When SnGe4Si7 (Cm) (+0.75% uniaxial strain along [010]) is calculated with r²SCAN, the hole mass (harmonic mean over directions) is 0.165 m_e, the energy relative to the unstrained cell is 0.573 meV/atom and the uniaxial stress, positive in tension is 1.106 GPa.
We ran GGA-PBE on PtNi₃Ge₂Si₂ (Pm) (biaxial ε_∥ = -0.75%, (001) plane) and found that its longest distance from Pt to its first shell of neighbours is 2.893 Å and its strain normal to the (001) plane is 0.759 %.
We ran PW91 on Pt₃Li (Pm-3m) and found that its density of states within about 0.2 eV of the Fermi level is 0.596 states/eV per atom, its shear modulus (Hill average) is 79.13 GPa, its Young's modulus (Hill average) is 207.7 GPa, its elastic constant C11 is 256.5 GPa, its elastic constant C12 is 148.4 GPa and its elastic constant C44 is 102.2 GPa.
We ran GGA-PBEsol on RuWCN (Pmm2) and found that its energy of formation is 0.16 eV/atom.
When IrAl2 (P4/mmm) (+1.5% uniaxial strain along [110]) is calculated with MACE-MPA-0 (machine-learned potential) (remark: without LO-TO splitting), the top optical phonon is 361 cm-1.
When BGaAl₂Sb₄ (Cm) is calculated with HSE06@PBE, the calculated smallest direct gap is 0.689 eV.
When CdH2O2 (P-3m1) (+1.5% uniaxial strain along [11-20]) is calculated with rev-vdW-DF2, the calculated smallest direct gap is 1.958 eV.
When ordered Sn₀.₅Ge₀.₅ (I-4m2) (biaxial ε_∥ = +0.8%, (001) plane) is calculated with r²SCAN, the lattice constant a is 4.362 Å, the lattice constant c is 18.36 Å, the density is 5.457 g/cm³, the mean distance to the nearest neighbour is 2.629 Å, the shortest distance from Ge to its first shell of neighbours is 2.554 Å and the longest distance from Ge to its first shell of neighbours is 2.660 Å.
We ran r²SCAN on Cd₃SeTe₂ (P3m1) (uniaxially strained by +1% along [0001]) and found that its volume is 33.2 Å³/atom.
We ran GGA-PBEsol on rock-salt MgS (Fm-3m) and found that its volume is 17.4 Å³/atom. In the lab, it shows a volume of 17.61 Å³/atom (diffraction).
We ran GGA-PBEsol on CeB₃C₃ (R3m) (biaxial ε_∥ = +3%, (0001) plane) and found that its lattice constant a is 6.204 Å, its lattice constant c is 6.087 Å, its density is 5.121 g/cm³, its mean distance to the nearest neighbour is 1.681 Å, its shortest distance from B to its first shell of neighbours is 1.525 Å and its longest distance from B to its first shell of neighbours is 1.597 Å.
When Ni₂OTe (P3m1) is calculated with GGA-PBEsol, the energy of formation is -0.27 eV/atom.
We ran r²SCAN on CuCo₂BiO₄ (C2/m) (external pressure of 10 GPa) and found that its calculated band gap is 0.00 eV.
When GaAlN2 (P3m1) is calculated with GGA-PBE, the shear modulus (Hill average) is 112.6 GPa, the Young's modulus (Hill average) is 279.9 GPa, the elastic constant C11 is 345.0 GPa, the elastic constant C12 is 117.0 GPa and the elastic constant C13 is 82.98 GPa.
We ran WC on Co₂Au (P6₃/mmc) (external pressure of 6 GPa) and found that its net moment is 1.16 μB/atom.
When ordered Sn₀.₇₅Ge₀.₂₅O₂ (C2/m) (uniaxial strain ∥ [010]: -2.4%, transverse dimensions constant) is calculated with GGA-PBE, the mean electron mass is 0.20 m_e.